First-principles data

Q: What does MACE-MPA-0+D3(BJ) (machine-learned potential) give for Ge1 O4 Sn1 [P2₁/c]?
A: The volume is 10 Å³/atom.

Task: estimate the PET-MAD-S 1.6 (machine-learned potential) result for Al1 As1 In4 P3 Sb1 [Pm].
Answer: volume 27 Å³/atom

Q: What does MACE-MPA-0 (machine-learned potential) give for As1 O8 Sb1 Ta2 [Pnn2]?
A: The volume is 14 Å³/atom.

Q: What does PBE give for Nb1 Ta1 Te8 [P422]?
A: The volume is 30 Å³/atom.

Task: estimate the PBEsol result for Al1 Ga1 N2 [R3̄m].
Answer: volume 9 Å³/atom

In the lab, GaSe (P63mc) shows a volume of 24.41 Å³/atom (diffraction).
Task: estimate the r²SCAN+D3(BJ) result for delta-gallium selenide [P6₃mc].
Answer: volume 24 Å³/atom

Task: estimate the PET-OMAD-S (machine-learned potential) result for Cd6 S6 Se1 Te3 Zn4 [P1].
Answer: volume 25 Å³/atom

Experimentally, Ge (Fd-3m) has a volume of 22.64 Å³/atom (298 K, diffraction).
Q: What does PBE give for R8 Ge [R-3]?
A: The volume is 22 Å³/atom.

Task: estimate the SevenNet-0+D3(BJ) (machine-learned potential) result for Ba1 O6 Sn1 Sr1 Ti1 [F4̄3m].
Answer: volume 13 Å³/atom

Task: estimate the PET-OMAD-S (machine-learned potential) result for Ge1 S6 Se2 Sn3 [C2/m].
Answer: volume 23 Å³/atom

Q: What does PET-MAD-S 1.6 (machine-learned potential) give for FeAsCl [Pmn21]?
A: The volume is 16 Å³/atom.

Task: estimate the PBE result for Ca3 S1 Se2 [P6̄m2].
Answer: volume 26 Å³/atom

Experiment gives Si (Fd-3m) a volume of 20.02 Å³/atom (diffraction).
Q: What does PBEsol give for silicon?
A: The volume is 20 Å³/atom.

Task: estimate the PBEsol result for Fe2 Ni3 [C2/m].
Answer: volume 11 Å³/atom

Measurements on Mg2Sn (Fm-3m) find a volume of 25.73 Å³/atom (diffraction).
Task: estimate the r2SCAN result for antifluorite Mg2Sn [Fm-3m].
Answer: volume 26 Å³/atom

Q: What does GFN1-xTB (tight binding) give for Al1 As1 Ga3 P3 [Cm]?
A: The volume is 22 Å³/atom.

Task: estimate the MACE-MPA-0 (machine-learned potential) result for Cd1 O2 Zn1 [P4/mmm].
Answer: volume 12 Å³/atom

When Hf2Cu (I4/mmm) is measured, the volume is 18.64 Å³/atom (diffraction).
Q: What does SevenNet-l3i5 (machine-learned potential) give for MoSi2-type Hf₂Cu?
A: The volume is 19 Å³/atom.

Task: estimate the PET-OMAD-S (machine-learned potential) result for Al1 As1 Ge1 Se1 [P4/mmm].
Answer: volume 19 Å³/atom

Experiment gives CaMg2As2 (P-3m1) a volume of 23.26 Å³/atom (diffraction).
Task: estimate the LDA result for CaMg2As2 [C2/m].
Answer: volume 22 Å³/atom

Q: What does PET-MAD-S 1.6 (machine-learned potential) give for Mo1 N6 W3 Zr2 [Cm]?
A: The volume is 11 Å³/atom.

Task: estimate the PBE+D3(BJ) result for Mg2SnGeO4 [Pm].
Answer: volume 15 Å³/atom

Task: estimate the r2SCAN result for Ag1 F1 S1 Sr1 [P4/nmm].
Answer: volume 19 Å³/atom

Task: estimate the PBE+D4 result for Sb6 Se1 Te5 [P3m1].
Answer: volume 30 Å³/atom

Task: estimate the PBE result for cubic aluminum phosphide.
Answer: volume 21 Å³/atom

Q: What does PBE give for Al1 Ga5 In2 O12 [P1]?
A: The volume is 12 Å³/atom.

Q: What does MACE-MPA-0 (machine-learned potential) give for Fe6 Pt1 Si1 [P4/mmm]?
A: The volume is 12 Å³/atom.

Task: estimate the PBEsol result for Ge4 Hf1 Si2 Ta2 [P2].
Answer: volume 16 Å³/atom

Q: What does MACE-MPA-0 (machine-learned potential) give for As1 Ba4 Bi1 O12 Sb2 [I4/mmm]?
A: The volume is 15 Å³/atom.

In the lab, Nb1 P1 Se1 (Immm) shows a volume of 17.15 Å³/atom (diffraction).
Task: estimate the PET-OMat-S (machine-learned potential) result for Nb1 P1 Se1 [Immm].
Answer: volume 18 Å³/atom

Q: What does PBEsol give for tavorite FeSO₄F [C2/c] (remark: not the ground state)?
A: The volume is 12 Å³/atom.

Task: estimate the PET-OMAD-S (machine-learned potential) result for O4 V1 W1 [Cmmm].
Answer: volume 10 Å³/atom